{"formula": "Sc2Mg2Cu2AgZn", "sg": "P-4m2", "xc": "r2SCAN", "rigidity modulus [GPa]": 38.9, "E [GPa]": 101, "Poisson ratio (ν)": 0.30, "theoretical density [g cm⁻³]": 5.33, "bulk modulus [GPa]": 82.0, "universal anisotropic index": 1.1}
{"formula": "V2Rh5Pt5", "sg": "C2/m, monoclinic", "xc": "r2SCAN", "rigidity modulus [GPa]": 137, "E [GPa]": 353, "Poisson ratio (ν)": 0.29, "theoretical density [g cm⁻³]": 15.5, "bulk modulus [GPa]": 274, "universal anisotropic index": 0.36}
{"formula": "PrRh4B4", "sg": "P4_2/nmc, tetragonal", "xc": "r2SCAN", "rigidity modulus [GPa]": 101, "E [GPa]": 264, "Poisson ratio (ν)": 0.31, "theoretical density [g cm⁻³]": 9.18, "bulk modulus [GPa]": 235, "universal anisotropic index": 0.43}
{"formula": "Sc2Si", "sg": "Pnma, orthorhombic", "xc": "r2SCAN", "rigidity modulus [GPa]": 50.0, "E [GPa]": 125, "Poisson ratio (ν)": 0.25, "theoretical density [g cm⁻³]": 3.19, "bulk modulus [GPa]": 84.1, "universal anisotropic index": 0.15}
{"formula": "Sc6BiSb2As3", "sg": "C2/m", "xc": "r2SCAN", "rigidity modulus [GPa]": 47.3, "E [GPa]": 118, "Poisson ratio (ν)": 0.25, "theoretical density [g cm⁻³]": 5.67, "bulk modulus [GPa]": 79.4, "universal anisotropic index": 0.63}
{"formula": "Ba2MgAg4Zn3", "sg": "P-4m2, tetragonal", "xc": "r2SCAN", "rigidity modulus [GPa]": 9.6, "E [GPa]": 26.9, "Poisson ratio (ν)": 0.40, "theoretical density [g cm⁻³]": 6.41, "bulk modulus [GPa]": 47.0, "universal anisotropic index": 2.8}
{"formula": "La2ScAl2", "sg": "P4/mbm", "xc": "r2SCAN", "rigidity modulus [GPa]": 27.4, "E [GPa]": 69.6, "Poisson ratio (ν)": 0.27, "theoretical density [g cm⁻³]": 4.36, "bulk modulus [GPa]": 50.1, "universal anisotropic index": 0.65}
{"formula": "Sr6MgPd", "sg": "Amm2, orthorhombic", "xc": "r2SCAN", "rigidity modulus [GPa]": 6.3, "E [GPa]": 16.3, "Poisson ratio (ν)": 0.31, "theoretical density [g cm⁻³]": 3.01, "bulk modulus [GPa]": 13.9, "universal anisotropic index": 3.0}
{"formula": "BaSrAg3", "sg": "Cmcm, orthorhombic", "xc": "r2SCAN", "rigidity modulus [GPa]": 15.4, "E [GPa]": 40.0, "Poisson ratio (ν)": 0.30, "theoretical density [g cm⁻³]": 5.95, "bulk modulus [GPa]": 32.8, "universal anisotropic index": 0.24}
{"formula": "Cu3Cr8GeS16", "sg": "R3m", "xc": "r2SCAN", "rigidity modulus [GPa]": 39.7, "E [GPa]": 104, "Poisson ratio (ν)": 0.32, "theoretical density [g cm⁻³]": 4.07, "bulk modulus [GPa]": 94.8, "universal anisotropic index": 0.13}
{"formula": "LuCr4Al8", "sg": "I4/mmm, tetragonal", "xc": "r2SCAN", "rigidity modulus [GPa]": 86.0, "E [GPa]": 200, "Poisson ratio (ν)": 0.16, "theoretical density [g cm⁻³]": 4.79, "bulk modulus [GPa]": 98.3, "universal anisotropic index": 0.07}
{"formula": "CaScPt2Al", "sg": "I-4m2, tetragonal", "xc": "r2SCAN", "rigidity modulus [GPa]": 27.8, "E [GPa]": 76.6, "Poisson ratio (ν)": 0.38, "theoretical density [g cm⁻³]": 8.17, "bulk modulus [GPa]": 101, "universal anisotropic index": 0.85}
{"formula": "MnCoIrSi", "sg": "F-43m, cubic", "xc": "r2SCAN", "rigidity modulus [GPa]": 95.6, "E [GPa]": 253, "Poisson ratio (ν)": 0.32, "theoretical density [g cm⁻³]": 11.2, "bulk modulus [GPa]": 241, "universal anisotropic index": 0.67}
{"formula": "CsClO4", "sg": "Pnma, orthorhombic", "xc": "r2SCAN", "rigidity modulus [GPa]": 5.0, "E [GPa]": 13.6, "Poisson ratio (ν)": 0.35, "theoretical density [g cm⁻³]": 3.32, "bulk modulus [GPa]": 15.1, "universal anisotropic index": 1.7, "measured": "density = 3.327 g/cm³ (orthorhombic, 277 K), bulk modulus = 15 GPa"}
{"formula": "BaCaCdAs2", "sg": "Cmc2_1, orthorhombic", "xc": "r2SCAN+rVV10", "rigidity modulus [GPa]": 30.7, "E [GPa]": 75.7, "Poisson ratio (ν)": 0.23, "theoretical density [g cm⁻³]": 5.22, "bulk modulus [GPa]": 46.1, "universal anisotropic index": 0.33}
{"formula": "scheelite-type YVO4", "sg": "I4_1/a, tetragonal", "xc": "r2SCAN", "rigidity modulus [GPa]": 64.4, "E [GPa]": 170, "Poisson ratio (ν)": 0.32, "theoretical density [g cm⁻³]": 4.78, "bulk modulus [GPa]": 155, "universal anisotropic index": 0.38, "measured": "bulk modulus = 138 GPa (powder, high-pressure XRD); YVO4 (I41/amd): Young's modulus = 133 GPa, Poisson's ratio = 0.33 (single crystal, Nd-doped), density = 4.23 g/cm³ (single crystal, 300 K)"}
{"formula": "Ca2Ni4GaGe3", "sg": "P-4m2", "xc": "r2SCAN", "rigidity modulus [GPa]": 41.1, "E [GPa]": 109, "Poisson ratio (ν)": 0.33, "theoretical density [g cm⁻³]": 6.20, "bulk modulus [GPa]": 106, "universal anisotropic index": 0.62}
{"formula": "CoNi4Ru", "sg": "C2/m, monoclinic", "xc": "r2SCAN", "rigidity modulus [GPa]": 101, "E [GPa]": 262, "Poisson ratio (ν)": 0.30, "theoretical density [g cm⁻³]": 9.71, "bulk modulus [GPa]": 223, "universal anisotropic index": 1.4}
{"formula": "Bi2MnS4", "sg": "C2/m", "xc": "r2SCAN", "rigidity modulus [GPa]": 13.8, "E [GPa]": 36.3, "Poisson ratio (ν)": 0.32, "theoretical density [g cm⁻³]": 5.94, "bulk modulus [GPa]": 31.3, "universal anisotropic index": 11}
{"formula": "Pd3B", "sg": "Pnma, orthorhombic", "xc": "r2SCAN", "rigidity modulus [GPa]": 55.3, "E [GPa]": 151, "Poisson ratio (ν)": 0.37, "theoretical density [g cm⁻³]": 10.8, "bulk modulus [GPa]": 190, "universal anisotropic index": 0.53, "measured": "density = 10.925 g/cm³ (X-ray)"}
{"formula": "CrZrO4", "sg": "P1", "xc": "r2SCAN+U", "rigidity modulus [GPa]": 80.9, "E [GPa]": 215, "Poisson ratio (ν)": 0.33, "theoretical density [g cm⁻³]": 5.16, "bulk modulus [GPa]": 206, "universal anisotropic index": 0.24}
{"formula": "Sc4PdGa3", "sg": "P4/mmm, tetragonal", "xc": "r2SCAN", "rigidity modulus [GPa]": 41.0, "E [GPa]": 107, "Poisson ratio (ν)": 0.31, "theoretical density [g cm⁻³]": 5.57, "bulk modulus [GPa]": 91.7, "universal anisotropic index": 1.8}
{"formula": "La2Cu7Ga3", "sg": "P2/m, monoclinic", "xc": "r2SCAN", "rigidity modulus [GPa]": 46.2, "E [GPa]": 121, "Poisson ratio (ν)": 0.31, "theoretical density [g cm⁻³]": 7.88, "bulk modulus [GPa]": 104, "universal anisotropic index": 0.17}
{"formula": "Sc2CuAs", "sg": "P21/m", "xc": "r2SCAN", "rigidity modulus [GPa]": 57.3, "E [GPa]": 144, "Poisson ratio (ν)": 0.26, "theoretical density [g cm⁻³]": 5.18, "bulk modulus [GPa]": 98.6, "universal anisotropic index": 0.38}